Relaxed structures from a DFT study of cubic BN (F-43m) with O on 6.25% of the N sites (5.3×10²¹ cm⁻³); periodic array of neutral dopants, at the undoped r2SCAN lattice

They can include metastable forms, forms that only their symmetry keeps from distorting, and reference structures, such as a clean host or a free molecule. Many lattices were held, and may come from another functional.

A doped cell (B16N15O), relaxed in r2SCAN on the undoped crystal's lattice:
{"group": "I-43m", "cell": {"a": 7.219}, "sites": [["B", "8c", 0.1335, 0.1335, 0.8665], ["B", "24g", 0.1249, 0.1249, 0.3744], ["N", "6b", 0, 0, 0.5], ["N", "24g", 0.0005, 0.2498, 0.7502], ["O", "2a", 0, 0, 0]]}
